Ba2TaN3 in #15 | DFT-r2SCAN | enthalpy of formation: -1.32 eV/atom
TiTaC2 in #166 | DFT-r2SCAN | enthalpy of formation: -0.89 eV/atom
Cu3IO4 in #225 | DFT-r2SCAN | enthalpy of formation: -0.59 eV/atom
Fe3Pt7 in #123 | DFT-r2SCAN | enthalpy of formation: -0.31 eV/atom
CdGa4Sb4Se in #44 | DFT-r2SCAN | enthalpy of formation: -0.31 eV/atom
TiNiIr in #194 | DFT-r2SCAN | enthalpy of formation: -0.72 eV/atom
Co2AlGe in #225 | DFT-r2SCAN | enthalpy of formation: -0.27 eV/atom
Ca2MnTaO6 in #11 | DFT-r2SCAN | enthalpy of formation: -3.03 eV/atom
Mg2Au5Ga in #55 | DFT-r2SCAN | enthalpy of formation: -0.39 eV/atom
yttrium iridate (Y2Ir2O7) in #227 | DFT-r2SCAN | enthalpy of formation: -2.31 eV/atom
half-Heusler ScNiSb in F-43m | DFT-r2SCAN | enthalpy of formation: -0.99 eV/atom
zinc dichloride (ZnCl2) in #122, non-spin-polarized | r2SCAN+rVV10 | enthalpy of formation: -1.42 eV/atom; vs experimental value: ZnCl2 (α, I-42d): formation enthalpy = -415.3 kJ/mol (298 K)
Ca2As in #166 | optB86b-vdW | enthalpy of formation: -0.88 eV/atom
Ta2NbOs in #225 | DFT-r2SCAN | enthalpy of formation: -0.36 eV/atom
HfTiAs in #139 | DFT-r2SCAN | enthalpy of formation: -0.99 eV/atom
Y6Zn23 in #225 | DFT-r2SCAN | enthalpy of formation: -0.36 eV/atom
CdMn15O4F24 in Cm | r2SCAN+U | enthalpy of formation: -2.74 eV/atom
Na32Mn7HfO32 in #1 | r2SCAN+U | enthalpy of formation: -1.81 eV/atom
SrAu2P4 in #70 | DFT-r2SCAN | enthalpy of formation: -0.51 eV/atom
CsCl-type YZn | DFT-PBEsol | enthalpy of formation: -0.36 eV/atom; vs experimental value: formation enthalpy = -89.79 kJ/mol, or -0.4653 eV/atom (powder, 298 K, zinc vapour pressure by dew point)
Bi2TiO5 in #36 | r2SCAN0 | enthalpy of formation: -2.03 eV/atom
CdZn2Se3 in #9 | r2SCAN+rVV10 | enthalpy of formation: -0.79 eV/atom
Sr2Au3Zn5 in #72 | DFT-r2SCAN | enthalpy of formation: -0.48 eV/atom
K2SrZn2O4 in #52 | DFT-r2SCAN | enthalpy of formation: -1.84 eV/atom
CaMn2Ge2 in #139 | DFT-r2SCAN | enthalpy of formation: -0.52 eV/atom
Sr2AlSbO6 in #87 | DFT-r2SCAN | enthalpy of formation: -2.79 eV/atom
NbHTe2 in #160 | r2SCAN+rVV10 | enthalpy of formation: -0.56 eV/atom
half-Heusler TaRuSb | r2SCAN+rVV10 | enthalpy of formation: -0.46 eV/atom
CsHoCdTe3 in #63 | r2SCAN+rVV10 | enthalpy of formation: -1.29 eV/atom
LiB6C in Amm2 | DFT-r2SCAN | enthalpy of formation: -0.27 eV/atom
Pr3Mo2N6 in #139 | DFT-r2SCAN | enthalpy of formation: -1.17 eV/atom
Sr3EuO4 in #65 | r2SCAN+rVV10 | enthalpy of formation: -3.04 eV/atom